Simulation summary

r²SCAN gives Mn3FeSiO7 [P6_3, no. 173] a net magnetic moment of 1.53 μB per atom.

r²SCAN+D3(BJ)-ATM gives Sr2HfNbO6 [P4/mmm] (at 6 GPa) a density of states within about 0.2 eV of the Fermi level of 0.216 states/eV per atom.

PBE predicts that a 2D form of SnPtSe4 has an electron affinity of 4.66 eV.

PBE+U gives FeVO2F4 [P3_1, no. 144] a volume of 13.6 Å³ per atom.

PBEsol gives ordered Hf0.8Zr0.2C [R-3m, no. 166] (under biaxial strain of -2.25% in the (0001) plane, other dimensions fixed) a density of states within about 0.2 eV of the Fermi level of 0.143 states/eV per atom, an energy relative to the unstrained cell of 25.39 meV/atom and a mean in-plane stress, positive in tension of -15.24 GPa.

PBE gives CoRuNi2Ge4 [Pm, no. 6] (+1.2% uniaxial deformation along [010]) a density of states within about 0.2 eV of the Fermi level of 0.387 states/eV per atom.

As measured, Li2RhAl (F-43m) has a volume of 13.57 Å³/atom (diffraction). MACE-MPA-0 (machine-learned potential) predicts that Li2RhAl [F-43m, no. 216] has a volume of 13.6 Å³ per atom.

MACE-MPA-0 (machine-learned potential) gives HfNbN2 [P3m1, no. 156] (remark: doubtful: it relaxed to a cell whose proportions differ from the given one's by over 8%) a bulk modulus of 203 GPa.

SevenNet-0 (machine-learned potential) gives KCdBi [P4/nmm] a shear modulus (Hill average) of 6.14 GPa, a Young's modulus (Hill average) of 15.92 GPa, an elastic constant C11 of 19.96 GPa, an elastic constant C12 of 8.32 GPa, an elastic constant C13 of 10.46 GPa and an elastic constant C33 of 19.01 GPa.

Experiment gives BaZn2As2 (Pnma) a volume of 23.19 Å³/atom (diffraction). PBE predicts that β-BaZn2As2 has a volume of 23.6 Å³ per atom.

AM05 predicts that ThPdSn [F-43m, no. 216] has a mean electron effective mass of 0.23 electron masses.

rigid-ion Morse (force field) gives MgZnSiO4 [I2_12_12_1, no. 24] a volume of 11.5 Å³ per atom.

PBE predicts that Li2PbSn [P4/mmm, no. 123] (-1.5% uniaxial deformation along [110]) (remark: doubtful) has an energy relative to the unstrained cell of 0.915 meV/atom.

PBEsol gives L12 Fe3Pd [Pm-3m, no. 221] a bulk modulus of 194 GPa.

PET-OMAD-S (machine-learned potential) gives Tl5Ga3 [C2/m] (remark: doubtful: it relaxed to a cell whose proportions differ from the given one's by over 8%) a formation energy of 0.11 eV per atom.

PBE gives a sheet of Sb2SSeTe (remark: without LO-TO splitting) a highest zone-center phonon frequency of 237 cm⁻¹.